formula, symmetry, case, functional, result, measured
Al₅P₂Sb₃, No. 160, -, DFT-r2SCAN, lowest optical phonon at the zone centre (negative if imaginary) 43.86 cm⁻¹; mean lattice thermal conductivity at 300 K 26.72 W/(m K); lattice thermal conductivity across the c axis at 300 K 31.07 W/(m K); mean lattice thermal conductivity at 300 K with a single isotope of each element 27.20 W/(m K), -
B2 PdCu, No. 221, -, TM, volume 13.0 Å³ per atom, volume 13.34 Å³/atom (diffraction)
wurtzite CdSe, P63mc, -, PBEsol on HSE06 bands + SOC, "electron mobility at 300 K (mean over directions) 706.3 cm²/(V s); electron mobility at 300 K (in the basal plane) 697.9 cm²/(V s); electron mobility at 300 K (along c) 723.0 cm²/(V s); electron mobility at 300 K (along the stress) 697.9 cm²/(V s); electron mobility at 300 K (across the stress, on average) 710.4 cm²/(V s); hole mobility at 300 K (mean over directions) 38.24 cm²/(V s)", "electron mobility 650 cm²/(V s) (300 K, undoped), electron mobility 650 cm²/(V s) (295 K), electron mobility 650 cm²/(V s) (hexagonal (α)), hole mobility 40 cm²/(V s) (300 K, Hall mobility, Hall effect)"
MnCoZn₄, No. 123, uniaxially strained by -3% along [100], WC, magnetic moment 0.47 μB per atom, -
ThTlInF₆, No. 174, ε_biax = -1.5% in the (0001) plane, DD-PBE0, calculated band gap 4.28 eV, -
Ag₃Tl₃TeSe₅, No. 8, -, DFT-PBEsol, longitudinal speed of sound in a polycrystal 3.249 km/s; transverse speed of sound in a polycrystal 1.572 km/s; elastic Debye temperature 184.1 K, -
Mo₄CuAl₃, No. 156, -, DFT-PBEsol, volume 14.9 Å³ per atom, -
GaAlAsSb, Pmm2, -, PBEsol on HSE06 bands + SOC, "electron mobility at 300 K (mean over directions) 2041 cm²/(V s); electron mobility at 300 K (in the strained plane, on average) 1844 cm²/(V s); electron mobility at 300 K (normal to the strained plane) 2435 cm²/(V s); hole mobility at 300 K (mean over directions) 663.8 cm²/(V s); hole mobility at 300 K (in the strained plane, on average) 748.0 cm²/(V s); hole mobility at 300 K (normal to the strained plane) 495.3 cm²/(V s)", -